Computed values

Ba₅Si (P4/mmm, No. 123)
functional: optPBE-vdW
density of states within about 0.2 eV of the Fermi energy: 1.439 states/eV per atom

CdInBiTe (R3m, No. 160)
functional: GGA-PBEsol
atomic volume: 36.2 A^3/atom

Bi₂PbO₅ (Cmc2₁, No. 36), with the lattice vectors of Bi₂GeO₅
functional: DFT-LDA
theoretical direct gap E_g,dir: 0.758 eV

Ga₆P₂AsSb₃ (P3m1, No. 156)
functional: SevenNet-l3i5 (machine-learned potential)
polycrystalline shear modulus in the Voigt-Reuss-Hill approximation: 24.12 GPa
modulus of elasticity (Hill average): 62.39 GPa
elastic stiffness coefficient c11: 83.21 GPa
elastic stiffness coefficient c12: 35.05 GPa
elastic stiffness coefficient c13: 30.71 GPa
elastic stiffness coefficient c33: 93.92 GPa

MgTiCuGa (Pmmm)
functional: r2SCAN meta-GGA
incompressibility: 102 GPa

SnPb2S3 (P-3m1)
functional: DFT-LDA
elastic stiffness coefficient c44: 57.12 GPa
isotropic Poisson ratio (VRH): 0.256
longitudinal wave velocity of the polycrystalline aggregate: 3.978 km/s
transverse elastic wave velocity in the polycrystal: 2.278 km/s
Debye temperature from elastic constants: 261.0 K

Li₇NbO₆ (R3, No. 146), +1% (112̄0) biaxial strain
functional: MACE-MPA-0 (machine-learned potential)
atomic volume: 9.7 A^3/atom

Cs2KGaF6 (Fm-3m), +3% uniaxial strain along [001], other dimensions held
functional: GGA-PBEsol
CBM effective mass: 0.48 m_e

BaAg₂As₂ (I4/mmm, No. 139), +0.8% uniaxial strain parallel to [001]
functional: PET-MAD-S 1.6 (machine-learned potential)
atomic volume: 23.5 A^3/atom
measured: unstrained BaAg2As2 (I4/mmm): volume 23.02 Å³/atom (295 K, diffraction)

CrMn₂I₆ (C2/m, No. 12), +0.5% (001) biaxial strain
functional: r2SCAN+rVV10
distance from manganese to the furthest atom in its first coordination sphere: 2.938 angstrom
strain component in the direction normal to (001): -0.330 %

D0a NbNi₃
functional: HSE06 hybrid DFT
atomic volume: 11.9 A^3/atom
measured: volume 12.44 Å³/atom (diffraction)

Li₂BeSiTe₄ (P1, No. 1), +4.5% biaxial strain in (001), no Poisson relaxation
functional: mTASK
theoretical direct gap E_g,dir: 1.750 eV

FeSi₄O₄ (Cmmm, No. 65)
functional: v2-sregTM
density of states within about 0.4 eV of the Fermi energy: 0.209 states/eV per atom
spin polarization around the Fermi energy: -32.68 %
maximum site-projected spin moment: 2.070 Bohr magnetons

Fe₃Pt₂PdNi₂ (Pmmm, No. 47)
functional: DFT-LDA
net magnetization: 1.37 μ_B/atom

C3H6N6O5 (P21/c)
functional: r2SCAN+D3(BJ)
remark: doubtful: two programs disagree under rVV10
cell parameter along the b axis: 7.758 angstrom
measured: a = 10.165, b = 7.812, c = 9.959 Å (173 K, X-ray diffraction, on the paper's own axes)

MnFe₅CoNi (Immm, No. 71), +1.5% (001) biaxial strain
functional: r2SCAN meta-GGA
net magnetization: 2.39 μ_B/atom

Hf3TiSe5Te3 (P3m1)
functional: r2SCAN+D3(BJ)
unit-cell edge length a: 3.766 angstrom
c lattice constant: 25.62 angstrom
volumetric mass density: 7.180 g/cm³
average nearest-neighbor distance: 2.705 angstrom
d_min(Te–first shell): 2.805 angstrom
distance from tellurium to the furthest atom in its first coordination sphere: 2.845 angstrom

ScGaAl2O6 (P-3m1), +1.5% uniaxial strain along [0001]
functional: GW (G0W0@PBE)
theoretical direct gap E_g,dir: 5.447 eV

V₄Mn (R3̄m, No. 166), with the lattice vectors of V₄W
functional: GGA-PBEsol
density of states within about 0.2 eV of the Fermi energy: 1.269 states/eV per atom

TCNE (Pm3̄m, No. 221)
functional: DD-PBE0
theoretical band gap E_g: 5.09 eV

TiV3Mn4 (Pmmm)
functional: MS-B86bl
net magnetization: 0.04 μ_B/atom

RbCdBiBr₆ (P312, No. 149), with the lattice vectors of CsCdBiBr₆
functional: GGA-PBEsol
incompressibility: 9 GPa

Ga₂Al₂B₃Sb₇ (R3m, No. 160)
functional: HSE06 hybrid DFT
remark: doubtful: it includes the strain energy of another functional's geometry
ΔH_f: 0.16 eV/atom

Sc₃CoCu₂ (P4/mmm, No. 123)
functional: GGA-PBEsol
density of states within about 0.2 eV of the Fermi energy: 0.741 states/eV per atom
spin polarization around the Fermi energy: -3.01 %
maximum site-projected spin moment: 0.376 Bohr magnetons
magnetocrystalline anisotropy energy E_MCA (positive favors an easy axis): 0.002 meV per atom
MAE density (easy axis if positive): 0.021 MJ/m³
atomic orbital magnetic moment (most magnetic element): 0.026 Bohr magnetons